Calculated properties

- VGaF6 (#148), (0001) in-plane biaxial strain of +2.25%: r2SCAN meta-GGA total magnetic moment per atom 0.25 μ_B/atom
- Sc5Au (#12): PET-MAD-S 1.6 (machine-learned potential) Hill-averaged shear modulus GH 34.00 GPa, Hill Young's modulus EH 86.29 GPa, isotropic Poisson ratio (VRH) 0.269, longitudinal sound speed in the polycrystalline material 4.630 km s⁻¹, S-wave velocity of the polycrystalline material 2.602 km s⁻¹, Debye temperature from elastic constants 302.1 K
- Ta4AuIn3 (#123): optB88-vdW average DOS within approximately ±0.2 eV of the Fermi level 0.574 states/eV per atom
- Au3Cu (Pm-3m), -1% biaxial strain in the (110) plane: mBEEF mean atomic volume 15.6 Å^3/atom; vs experiment: unstrained Au3Cu (Pm-3m): volume = 15.58 Å³/atom (diffraction)
- CdHgS2 (#122), (100) in-plane biaxial strain of +0.5%: HSE06 hybrid DFT (remark: without LO-TO splitting) highest phonon wavenumber at q = 0 (without LO–TO splitting) 283 1/cm
- scheelite-type LuVO4 (I41/a), +0.5% biaxial strain in the (110) plane: HSE06 hybrid DFT calculated Eg^dir 4.149 eV; vs experiment: LuVO4 (I41/amd): optical gap = 3.76 eV (at an unstated temperature, by optical absorption, on a single crystal)
- Pb2Sn2Se2STe (#8): DFT (PBEsol) frequency of the lowest Γ-point optical mode (negative values denote imaginary frequencies) 30.90 1/cm
- KSrMg4 (#216): DFT (PBEsol) Hill-averaged shear modulus GH 12.50 GPa, Hill Young's modulus EH 31.64 GPa, stiffness matrix element C11 36.74 GPa, stiffness matrix element C12 15.35 GPa, stiffness matrix element C44 13.87 GPa, isotropic Poisson ratio (VRH) 0.265
- LaYFe2Ge2Si4 (Amm2): DFT (PBEsol) frequency of the lowest Γ-point optical mode (negative values denote imaginary frequencies) 96.82 1/cm
- Zr4Nb4Sn3Ge (#38): r2SCAN meta-GGA average DOS within approximately ±0.4 eV of the Fermi level 0.559 states/eV per atom, highest Γ-point phonon frequency of the simulation cell 256.7 1/cm
- Ca2PdSn (#123): r2SCAN+SOC enthalpy of formation -0.67 eV atom⁻¹
- Ba2HoSbO6 (Fm-3m), -3% biaxial strain in the (001) plane: PBE0-1/3 (remark: not the ground state) total magnetic moment per atom 0.40 μ_B/atom
- Zr2CrFe3 (#166): HSE06 hybrid DFT (remark: not the ground state; doubtful) highest Γ-point phonon frequency of the simulation cell 328.1 1/cm
- hafnium diselenide (#166): r2SCAN+rVV10 calculated Eg^dir 1.754 eV; vs experiment: HfSe2 (1T, P-3m1): smallest direct gap = 2.02 eV (reflectivity)
- BaFe2C2 (#139): DFT-LDA average DOS within approximately ±0.2 eV of the Fermi level 0.669 states/eV per atom
- Pd10ZnHg (C2/m): DFT (PBEsol) frequency of the lowest Γ-point optical mode (negative values denote imaginary frequencies) 85.55 1/cm
- AuSnSb (#156), under 6 GPa pressure: HSE06 hybrid DFT (remark: without LO-TO splitting) highest phonon wavenumber at q = 0 (without LO–TO splitting) 143 1/cm
- face-centered cubic lead: EAM (force field) mean atomic volume 30.3 Å^3/atom; vs experiment: volume = 30.33 Å³/atom (diffraction)
- Sr2MnO2Cl2 (I4/mmm): r2SCAN-L average DOS within approximately ±0.2 eV of the Fermi level 0.253 states/eV per atom, near-EF spin polarization -75.34 %, maximum local spin moment 4.269 Bohr magnetons
- Hf2CSn MAX phase (#194), +4.5% shear, axes [1-100] and [0001]: r2SCAN meta-GGA (remark: without LO-TO splitting) highest phonon wavenumber at q = 0 (without LO–TO splitting) 597 1/cm
- K2Ba2BiSb (#115), (100) in-plane biaxial strain of -2.25%: r2SCAN meta-GGA calculated Eg^dir 1.339 eV
- Heusler ScCu2In (#225), (001) in-plane biaxial strain of -2%: MS-PBEl average DOS within approximately ±0.2 eV of the Fermi level 0.353 states/eV per atom, avg. Fermi velocity vF 6.192 10⁵ m/s, energy relative to the unstrained structure 6.638 meV per atom, average in-plane stress (tensile positive) -2.493 GPa
- full-Heusler TiNi2In: DFT (PBEsol) (remark: without LO-TO splitting) highest phonon wavenumber at q = 0 (without LO–TO splitting) 223 1/cm
- scheelite strontium tungstate, uniaxial [110] strain of -0.8%: SCAN0 calculated Eg^dir 7.100 eV